Calculated properties

Q: What does HSE06 give for rutile TiO2 (space group P42/mnm)?
A: The calculated band gap is 3.3 eV.
Measurements on TiO2 (P42/mnm) find a band gap of 3.05 eV (rutile, 298 K).

Q: What does rVV10 give for Au (space group Fm-3m)?
A: The volume is 19 Å³/atom.
In experiments on it, the volume is 16.88 Å³/atom (293 K, diffraction).

Task: estimate the PBE+U result for Li2Cr2TeO6 (space group C2/m).
Answer: formation energy -1.9 eV/atom

Q: What does PET-OMat-S (machine-learned potential) give for CaLiBi (space group P4/nmm, no. 129)?
A: The volume is 27 Å³/atom.

Q: What does PBE give for In5Ga3N8 (space group P-4, no. 81) (+1% biaxial strain in (001), no Poisson relaxation)?
A: The mean distance to the nearest neighbour is 2.059 Å, the shortest distance from In to its first shell of neighbours is 2.177 Å and the longest distance from In to its first shell of neighbours is 2.203 Å.

Task: estimate the PET-MAD-S 1.6+D3(BJ) (machine-learned potential) result for Ga2SeS (space group P-6m2, no. 187) (under uniaxial strain of -1.6% in the [11-20] direction).
Answer: volume 23 Å³/atom

Task: estimate the MACE-MPA-0 (machine-learned potential) result for AuPd3In4 (space group P3m1, no. 156).
Answer: bulk modulus 61 GPa

Task: estimate the PBE result for Cd2Zn3Se2Te3 (space group R3m, no. 160).
Answer: shear modulus (Hill average) 18.51 GPa, Young's modulus (Hill average) 48.55 GPa, elastic constant C11 70.32 GPa, elastic constant C12 29.63 GPa and elastic constant C13 26.63 GPa

Task: estimate the PET-OMat-S (machine-learned potential) result for Ta5NbN6 (space group Cm, no. 8) (-0.5% equibiaxial strain in (010)).
Answer: volume 12 Å³/atom

Q: What does MACE-MPA-0 (machine-learned potential) give for WMoN2 (space group P3m1, no. 156)?
A: The elastic constant C44 is 41.09 GPa.

Task: estimate the r2SCAN result for CaPtGa (space group Pnma) (+2% uniaxial strain along [100], other dimensions held).
Answer: density of states within about 0.4 eV of the Fermi level 0.524 states/eV per atom, energy relative to the unstrained cell 2.910 meV/atom and uniaxial stress, positive in tension 2.155 GPa

Q: What does PBEsol give for CdZn3Te4 (space group P-43m, no. 215)?
A: The elastic constant C44 is 27.60 GPa.

Task: estimate the LDA+U result for vanadium pentoxide (space group I4/mmm, no. 139).
Answer: density of states within about 0.2 eV of the Fermi level 0.290 states/eV per atom

Task: estimate the PBE result for Ti3V2Si3 (space group P63/mcm) (-3% biaxial strain in the (10-10) plane).
Answer: density of states within about 0.4 eV of the Fermi level 0.631 states/eV per atom

Task: estimate the rigid-ion Morse (force field) result for BaAl2ZrO6 (space group R32).
Answer: volume 11 Å³/atom

Q: What does PBEsol give for NiTi2 (space group Fm-3m, no. 225)?
A: The density of states within about 0.2 eV of the Fermi level is 1.795 states/eV per atom and the mean Fermi velocity is 2.177 10⁵ m/s.

Q: What does SevenNet-0 (machine-learned potential) give for PdAgCu2 (space group P4/mmm, no. 123) (+0.75% equibiaxial strain in (001))?
A: The volume is 14 Å³/atom.

Task: estimate the LAK result for WVSe4 (space group P-6m2, no. 187) (under uniaxial strain of -1.5% in the [1-100] direction).
Answer: density of states within about 0.2 eV of the Fermi level 0.090 states/eV per atom, spin polarisation near the Fermi level -42.16 % and largest spin moment on one atom 1.095 μB

Task: estimate the vdW-DF-cx result for AuAsSSe (space group R3m, no. 160) (3 GPa) (remark: doubtful: the gap is so narrow that the bands may be inverted).
Answer: hole mass (harmonic mean over directions) 0.522 m_e

Task: estimate the PBE result for Sn2PbSi (space group Pmm2, no. 25) (-0.75% equibiaxial strain in (001)).
Answer: energy relative to the unstrained cell 0.689 meV/atom and mean in-plane stress, positive in tension -0.446 GPa

Task: estimate the LDA result for HgZn5Te6 (space group Cm, no. 8) (-1% equibiaxial strain in (100)).
Answer: hole mass (harmonic mean over directions) 0.154 m_e

Task: estimate the r2SCAN result for GeSi2O6 (space group C222, no. 21) (+0.8% equibiaxial strain in (001)).
Answer: energy relative to the unstrained cell 0.725 meV/atom and mean in-plane stress, positive in tension 1.000 GPa

Q: What does HSE06 give for C40 tungsten disilicide (-1.2% equibiaxial strain in (0001))?
A: The calculated band gap is 0.5 eV.
In experiments on WSi2 (hexagonal, P6222), the band gap is 0.4 eV (film, from temperature dependence of resistivity, resistivity versus temperature).

Task: estimate the PBEsol result for AgZn2GaO4 (space group P2/m) (+1.2% uniaxial strain along [001]).
Answer: hole mass (harmonic mean over directions) 0.599 m_e, energy relative to the unstrained cell 0.414 meV/atom and uniaxial stress, positive in tension 1.236 GPa

Task: estimate the PBE+D3(BJ) result for MoWS2Se2 (space group P-6m2, no. 187) (+0.75% equibiaxial strain in (0001)).
Answer: lattice constant a 3.235 Å, lattice constant c 12.42 Å, density 7.404 g/cm³, mean distance to the nearest neighbour 2.472 Å, shortest distance from Mo to its first shell of neighbours 2.519 Å and longest distance from Mo to its first shell of neighbours 2.519 Å

Task: estimate the SevenNet-0+D3(BJ) (machine-learned potential) result for YSc2AlN4 (space group I-4m2, no. 119) (ε = +1.5% along [100], all other strain components zero).
Answer: energy relative to the unstrained cell 2.600 meV/atom and uniaxial stress, positive in tension 4.675 GPa

Q: What does rev-vdW-DF2 give for TaMo3S8 (space group Imm2, no. 44)?
A: The density of states within about 0.4 eV of the Fermi level is 0.280 states/eV per atom.

Task: estimate the PBEsol result for RuMo (space group R-3m, no. 166).
Answer: density of states within about 0.2 eV of the Fermi level 1.045 states/eV per atom

Q: What does PBEsol give for Pb2ZrSnO6 (space group P4/mmm, no. 123)?
A: The volume is 14 Å³/atom.

Task: estimate the optB88-vdW result for CoNi6Cu (space group P4/mmm, no. 123) (under uniaxial strain of +0.8% in the [001] direction).
Answer: net magnetic moment 0.6 μB/atom

Q: What does HSE06 give for 51R-silicon carbide?
A: The calculated band gap is 2.9 eV.
Experimentally, SiC (4H, P63mc) has a band gap of 3.3 eV (approximate).

Q: What does PBEsol give for Cu2ScGaO4 (space group P-3m1, no. 164) (remark: without LO-TO splitting)?
A: The highest zone-center phonon frequency is 744 cm-1.